Within DFT-PBE, orthorhombic CClLuN$_2$ (#69) is found to have a calculated E$_{gap}$ of 3.39 eV.
Within DFT (r2SCAN), orthorhombic EuS$_3$Zr (#62) is found to have a calculated E$_{gap}$ of 0.00 eV. In the lab, it shows an optical gap of 1.09 eV (at an unstated temperature, by ultraviolet-visible-near-infrared spectroscopy).
Within hybrid DFT (HSE06), trigonal AlHSnSr (#156) is found to have a calculated E$_{gap}$ of 1.02 eV.
monoclinic Br$_2$Cl$_2$TiV (#13) was studied in r2SCAN+rVV10, where its calculated E$_{gap}$ equals 0.81 eV.
Within hybrid DFT (HSE06), KBaMg3As3 (P3m1) is found to have a calculated E$_{gap}$ of 1.10 eV.
hexagonal Al$_3$I$_3$La$_8$Ni$_5$ (#187) was studied in DFT (r2SCAN), where its calculated E$_{gap}$ equals 0.00 eV.
AgZnSi3As5 (P1) was studied in hybrid DFT (HSE06), where its calculated E$_{gap}$ equals 1.40 eV.
CaMgZnBi2 (P3m1) was studied in HSE06+D3, where its calculated E$_{gap}$ equals 0.39 eV.
Within DFT (r2SCAN), monoclinic Ga$_7$Ir$_{10}$Sc$_3$ (#12) is found to have a calculated E$_{gap}$ of 0.00 eV.
tetragonal BeEuF$_4$ (#88) was studied in r2SCAN+rVV10, where its calculated E$_{gap}$ equals 1.44 eV.
cubic CdCs$_2$H$_6$Os (#225) was studied in DFT (r2SCAN), where its calculated E$_{gap}$ equals 0.00 eV.
orthorhombic Fe$_2$Li$_4$O$_9$Zr$_2$ (#65) was studied in r2SCAN+U, where its calculated E$_{gap}$ equals 2.61 eV.
Ag2CuPS4 (Pmn21) was studied in r2SCAN+rVV10, where its calculated E$_{gap}$ equals 1.41 eV.
Within DFT (r2SCAN), orthorhombic MgNi$_4$Si (#65) is found to have a calculated E$_{gap}$ of 0.00 eV.
rhombohedral F$_7$NaW (#146) was studied in DFT (r2SCAN), where its calculated E$_{gap}$ equals 4.86 eV.
Within r2SCAN+D4, 1T-germanium(II) iodide is found to have a calculated E$_{gap}$ of 2.23 eV. Measurements on it find a band gap of 2.59 eV (optical measurement).